formula & space group & case & method & remark & result & expt. \\
\hline
sodium metasilicate & Cmc2$_1$ & - & HSE06@PBE & - & calculated largest gap near E$_F$ 5.661 eV; calculated electronic gap between occupied and empty levels 5.661 eV & - \\
ordered Hf$_{0.25}$Ti$_{0.75}$O$_2$ & Cm & substitutional N on the O site (site 2 of 8), 12.5% N doping & HSE06+D3(BJ) & doubtful & calculated largest gap near E$_F$ 2.066 eV & - \\
In2AlPAs2 & Cm & - & PBE0 & - & calculated largest gap near E$_F$ 2.091 eV; calculated electronic gap between occupied and empty levels 2.091 eV & - \\
monoclinic Y2O3 & C2/m & neutral O vacancy (site 3 of 5), 30-atom cell & DFT (PBE) & - & calculated largest gap near E$_F$ 2.709 eV; calculated electronic gap between occupied and empty levels 1.034 eV & undoped Y2O3 (Ia-3): band gap 5.6 eV (approximate value) \\
ordered BaZr$_{0.5}$Ti$_{0.5}$O$_3$ & Fm$\bar{3}$m & substitutional N on the O site, 8.33% N doping & HSE06 hybrid DFT & doubtful & calculated largest gap near E$_F$ 0.913 eV & undoped BaZr0.5Ti0.5O3 (alloy, Pm-3m): band gap 3.3 eV (diffuse reflectance) \\
ordered Na$_{0.5}$Li$_{0.5}$Ta$_{0.5}$Nb$_{0.5}$O$_3$ & R3 & neutral Li on the Na site, supercell size: 40 atoms & r2SCAN meta-GGA & - & calculated largest gap near E$_F$ 3.641 eV; calculated electronic gap between occupied and empty levels 3.641 eV & - \\
ordered Ge$_{0.6}$Si$_{0.4}$ & P1 & - & DFT (PBE) & - & calculated largest gap near E$_F$ 0.500 eV; calculated electronic gap between occupied and empty levels 0.500 eV & Ge0.6Si0.4 (alloy, amorphous): optical gap 1.53 eV (film, hydrogenated (about 10 at.% H), E04 gap (absorption 10^4 cm-1), photothermal deflection spectroscopy) \\
nitratine (sodium nitrate) & R$\bar{3}$c & - & HSE06@PBE & - & calculated largest gap near E$_F$ 5.117 eV; calculated electronic gap between occupied and empty levels 5.117 eV & - \\